1. HfZrNi2Si4 (Pm): DFT (r2SCAN) density of states within about 0.2 eV of the Fermi level 0.248 states/eV per atom
2. Fe5CoNi4 (C2/m), +2.25% shear strain between [010] and [001]: EAM (force field) energy relative to the unstrained cell 1.918 meV/atom, shear stress 2.414 GPa
3. mercury copper aluminum oxide HgCuAl2O4 (P-6m2): SevenNet-l3i5 (machine-learned potential) lowest optical phonon at the zone centre (negative if imaginary) 30.52 cm⁻¹
4. cesium potassium iron oxide Cs2KFe2O4 (Cc): PBE+U net moment 1.0 μB/atom
5. yttrium lanthanum aluminum oxide YLaAl2O6 (R3), at the lattice parameters of YLuAl2O6: DFT-PBEsol mean electron mass 0.81 m_e
6. cubic perovskite strontium titanate, -3.6% (110) biaxial strain: HSEsol calculated band gap 3.1 eV; vs experiment: unstrained SrTiO3 (perovskite, Pm-3m): band gap 3.25 eV (ellipsometry)
7. MgGa2GeN4 (Pmm2), -1% (001) biaxial strain: PET-MAD-S 1.6 (machine-learned potential) (remark: without LO-TO splitting) top optical phonon 782 cm-1
8. GaAlN2O8 (C2): mBJ (remark: doubtful) hole mass (harmonic mean over directions) 4.211 m_e